Within HSE06+D3, rhombohedral KSbO$_3$ (R$\bar{3}$) is found to have a magnetic moment per atom of 0.00 μB per atom.
a crystal of GaAs with magnesium doping of 10^16.4 per cm³, thermally annealed at 400 °C following 600 °C growth at anion share 0.2 under hydrogen at 10^−1 bar was studied in our DFT code (r²SCAN) (remark: in holes, at the solubility limit), where its log₁₀(doping limit/cm⁻³) equals 18.60.
tetragonal TiBa$_3$O$_5$ (I4/mcm) was studied in DFT (r2SCAN), where its magnetic moment per atom equals 0.00 μB per atom.
Within r²SCAN+rVV10, the (001) surface plane of monoclinic CuYCaI$_6$ (C2) is found to have an E$_{vac}$ − E$_{VBM}$ of 5.84 eV.
Within DFT (r2SCAN), TbScAl4 (R-3m) is found to have an atomic volume of 19.1 Å3/atom.
Within r²SCAN+U, cubic BaFeO3 (Pm-3m) is found to have an atomic volume of 12.4 Å3/atom. When BaFeO3 (R3m) is measured, the volume is 13.08 Å³/atom (293 K, diffraction).
LiZnVO4 (#63) was studied in hybrid DFT (HSE06), where its calculated band gap equals 4.64 eV.
FER-SiO$_2$ at T = 220 K, p = 3 bar (Kr alone) was studied in VASP (PBE-TS), where its diffusion barrier height equals 4.77 RT and its log10(K$_H$ [mmol g⁻¹ bar⁻¹]) equals 3.49.
TaVO2(PO4)2 (P4/n) (no spin) was studied in DFT (r2SCAN), where its atomic volume equals 11.5 Å3/atom.
Within DFT-PBE, Sr2NbMo3P4 (P42/mcm) is found to have an E$_f$ of -0.70 eV/atom.
Within our DFT code (r²SCAN), GaAs–GaP alloy (10% GaP) doped with Be to 10^17.9 cm⁻³, grown at 800 °C, anion share 0.94 and a hydrogen partial pressure of 10^−1.5 bar, with a post-growth anneal at 425 °C is found to have a dopant chemical potential relative to saturation of -0.836 eV.
Within the study of a defect (r²SCAN+rVV10, against HSE06's band edges), P substituting for S (P$_{\mathrm{S}}$) in orthorhombic TaK$_3$S$_4$ (Pnma) is found to have a formation energy of the defect with the Fermi level at mid-gap, under growth conditions that favour it of 1.39 eV, a peak position of the acceptor luminescence band of 1.55 eV and a classical capture barrier of 1.09 eV.
Within DFT (r2SCAN), cubic Os$_2$Th (Fd$\bar{3}$m) is found to have an E$_f$ of -0.25 eV/atom.
Within DFT (r2SCAN), the (100) surface plane of rock-salt ThSe is found to have an E$_{surf}$ of 0.75 J/m^2.
tetragonal IrReSi$_3$ (P$\bar{4}$c2) was studied in DFT (r2SCAN), where its calculated smallest direct band-gap energy E$_g$,dir equals 1.01 eV.
Within our DFT code (PBEsol), Si: the Si(001) surface with 2 F and 2 O added, structure 8edf5f is found to have an energy relative to the starting structure of -0.91 eV.
The (001) surface plane of tetragonal ZrLaSi (P4/nmm) was studied in DFT (r2SCAN), where its work function equals 2.42 eV.
monoclinic ErNa$_3$Cl$_6$ (P2$_1$/c) was studied in hybrid DFT (HSE06) (remark: 4f levels left out), where its calculated smallest direct band-gap energy E$_g$,dir equals 6.83 eV.
Within DD-r²SCANH with spin-orbit coupling, orthorhombic CdMgRb$_4$O$_4$ (I222) is found to have a calculated band gap of 4.82 eV.
Within DFT (r2SCAN), AsLiO4Rb2 (No. 36) is found to have a magnetic moment per atom of 0.00 μB per atom.
tetragonal Pb$_2$RbF$_5$ (I4/mcm) was studied in r²SCAN+rVV10, where its E$_f$ equals -2.62 eV/atom.
Within our DFT code (r²SCAN, Freysoldt), a single Ga dopant in Y$_2$O$_3$ at a relative chemical potential Δμ(O) of −2 eV is found to have a thermal ionisation energy of the first trapped electron of 0.206 eV, an optical ionization energy of the first trapped electron of 1.55 eV, an effective correlation energy U of -0.644 eV and an E$_{binding}$ of 0.000 eV.
Within r²SCAN+rVV10, langbeinite-type W$_3$Mg$_2$Cs$_2$O$_{12}$ is found to have a ρ of 5.54 g/cc, a decomposition energy (negative if stable) of 14 meV/atom and a cohesive energy of 5.97 eV/atom.
Within DFT (r2SCAN), chalcopyrite BeSiAs$_2$ is found to have an atomic volume of 18.9 Å3/atom.
rhombohedral BaNa$_4$O$_3$ (R$\bar{3}$) (element: Na, temperature: 600, vacancies: 2) was studied in PET-MAD corrected by r²SCAN, by classical dynamics, where its log10 Na self-diffusivity (or upper limit) in MD simulations with a DFT-corrected force field at T = 600 K and 2% Na-site vacancy concentration equals -6.03 cm²/s and its log σ$_{ion}$ (or upper bound) for Na at T = 600 K and 2% Na-site vacancy concentration equals -0.80 log₁₀ of S/cm.
The (100) surface plane of orthorhombic PtIrHf (Pnma) was studied in DFT (r2SCAN), where its work function equals 4.18 eV.
spinel Ga$_2$ZnO$_4$ was studied in DFT (r2SCAN), where its E$_f$ equals -2.01 eV/atom.
Within DFT (r2SCAN), tetragonal K$_3$Br$_2$Cl (I4/mmm) is found to have an atomic volume of 34.4 Å3/atom.
trigonal Au$_2$Ti$_2$C (P$\bar{3}$m1) was studied in DFT (r2SCAN), where its E$_f$ equals -0.64 eV/atom.
Within DFT (r2SCAN), interstitial O in Cs5GdO4 (P-1) is found to have an E$_b$ of one added O atom of 0.89 eV, a lattice volume expansion due to a single oxygen interstitial of 6.9 Å^3 and a change in total magnetization of the cell upon insertion of one O atom of 0.00 Bohr magnetons.
Within DFT (r2SCAN), tetragonal Fe$_2$CaSi$_2$ (I4/mmm) is found to have an E$_f$ of -0.35 eV/atom.
Within hybrid DFT (HSE06), cubic Rb$_4$H$_3$Cl (Im$\bar{3}$m) is found to have a calculated band gap of 3.88 eV.